crystal, space group, system, method, remark, result, experimental value
Sb4S3Te3, C2/m, "sheet, 2 layers", r2SCAN+D3(BJ), -, valence band maximum below the vacuum level 5.0 eV, -
2H delafossite CuInO2(11-20), -, 5.0 Å thick film, DFT-LDA, doubtful: it includes the strain energy of another functional's geometry, γ_surf 1.1 J m⁻², -
gamma-Ge3N4, Fd-3m, -, B3LYP, -, calculated largest spacing between adjacent energy levels near the Fermi level 3.572 eV; calculated occupied-unoccupied gap 3.572 eV, -
rhombohedral Ag1 Cd1, R-3m, -, PET-OMat-S (machine-learned potential), -, volume per atom 20 Å3/atom, Ag1 Cd1 (Pm-3m): volume = 18.46 Å³/atom (diffraction)
InAlAsSb, Pmn21, -, DFT-LDA, -, formation enthalpy -0.2 eV per atom, -
TaWN2, Pmm2, "Bi substituting for Ta (site 2 of 2), 1 in 6", GGA-PBE, -, D(E) averaged from about 0.4 eV below to about 0.4 eV above EF 0.355 states/eV per atom, -
tetragonal ordered Cd0.5Zn0.5Te, P-4m2, "neutral Cd monovacancy (V(Cd)), 32-atom supercell, elemental reference states", DFT-LDA, doubtful: it includes the strain energy of another functional's geometry, defect formation enthalpy ΔHf 2.2 eV, -
monoclinic ordered PbS0.8Se0.2, C2/m, "neutral interstitial Li (Li(i)), 30-atom supercell, elemental reference states", GGA-PBEsol, -, defect formation enthalpy ΔHf -0.3 eV, -
Zr2AlC MAX phase, P6_3/mmc, "neutral Zr antisite on the Al site (Zr(Al)), 32-atom supercell, elemental reference states", GGA-PBEsol, -, defect formation enthalpy ΔHf 0.9 eV, -
spinel CdAl2O4, -, "neutral Al antisite on the Cd site (Al(Cd)), 28-atom supercell, elemental reference states", MACE-MPA-0 (machine-learned potential), -, defect formation enthalpy ΔHf -3.1 eV, -
C, -, "sheet, under +3.2% of biaxial strain in its plane", DFT-LDA, doubtful, E_vac − EF 4.8 eV, -
trigonal Cd1 Hg2 S1 Te2, P3m1, -, GGA-PBE, -, volume per atom 33 Å3/atom, -
TiO2-II, Pbcn, "(100) surface, 11.3 Å film", GGA-PBE, doubtful: it includes the strain energy of another functional's geometry, γ_surf 1.2 J m⁻², "TiO2 (rutile, P42/mnm): mean surface energy = 2.2 J/m² (calorimetry)"
AlInPAs, Cm, -, revPBE+D3(BJ), -, volume per atom 24 Å3/atom, -
trigonal B4 Nb1 Ti1, P-3m1, "neutral Nb monovacancy (V(Nb)), 54 atoms/cell", GGA-PBEsol, -, D(E) averaged from about 0.4 eV below to about 0.4 eV above EF 0.198 states/eV per atom, -
orthorhombic BaTiO3, -, "substitutional Ni on the Ti site (Ni(Ti)), 16.7% Ni doping, +1% biaxial strain in the (001) plane", HSE06 hybrid DFT, -, calculated occupied-unoccupied gap 1.573 eV, -
tetragonal C1 Cr1 Nb1(100), P4/nmm, 6.2 Å thick film, SevenNet-l3i5 (machine-learned potential), -, γ_surf 2.7 J m⁻², -
tetragonal Mg2 Zn1(101), I4/mmm, 15.5 Å thick film, PET-OMAD-S (machine-learned potential), -, γ_surf 0.9 J m⁻², -
K3AgCrSeO8, P3m1, -, PET-OMat-S (machine-learned potential), -, highest Gamma-point phonon wavenumber of the calculated cell 943.9 1/cm, -
monoclinic ordered RuGe0.5Si0.5, P2_1, "substitutional Rh on the Ru site (Rh(Ru)) (next to 3 Ge, 6 Ru and 4 Si), substitution level 1/16", WC, doubtful: it includes the strain energy of another functional's geometry, substitutional energy -0.2 eV, -
trigonal Al1 As2 Ga2 Sb1(11-20), P3m1, 4.1 Å thick film, DFT-LDA, -, valence band maximum below the vacuum level 5.3 eV, -
tetragonal rutile SnO2(100), -, 4.8 Å thick film, HSE06@PBE, -, conduction band minimum below the vacuum level 6.0 eV, SnO2 (P42/mnm): electron affinity = 4.8 eV
hexagonal ordered W0.5Mo0.5Te2, P-6m2, "neutral Mo monovacancy (V(Mo)), 24-atom supercell, elemental reference states", MACE-MPA-0 (machine-learned potential), doubtful: it includes the strain energy of another functional's geometry, defect formation enthalpy ΔHf 2.2 eV, -
cubic Ag, Im-3m, -, MACE-MPA-0 (machine-learned potential), -, volume per atom 18 Å3/atom, "Ag (Fm-3m): volume = 17.05 Å³/atom (293 K, diffraction)"
monoclinic Ge1 Si5 Ta3(001), C2, 13.3 Å thick film, GGA-PBEsol, -, E_vac − EF 4.4 eV, -
monoclinic Pb3 S3 Se2 Sn2, C2/m, -, PET-OMat-S (machine-learned potential), -, compression modulus 48 GPa, -
tetragonal Hf1 O8 Ti1 Zr2, I-4, "neutral O monovacancy (V(O)) (3-fold site), 24-atom supercell, elemental reference states", r2SCAN meta-GGA, doubtful: it includes the strain energy of another functional's geometry, defect formation enthalpy ΔHf 6.4 eV, -
trigonal Al2 C1 S1(11-20), P3m1, 5.2 Å thick film, DFT-LDA, -, valence band maximum below the vacuum level 4.8 eV, -
tetragonal Hf1 O8 Ti2 Zr1, P422, -, r2SCAN+rVV10, -, formation enthalpy -3.6 eV per atom, -
tetragonal ordered Ge0.25Si0.75, P-4m2, "neutral Ge monovacancy (V(Ge)), 64 atoms/cell", HSE06 hybrid DFT, -, max. atomic spin moment ms 0.000 Bohr magnetons, -
GeSi7, Amm2, "Bi substituting for Ge, 1 in 4", GGA-PBEsol, doubtful, substitutional energy 1.4 eV, -
orthorhombic ordered Mg0.8Zn0.2O(010), Immm, 8.4 Å thick film, HSE06@PBE, -, valence band maximum below the vacuum level 6.3 eV, -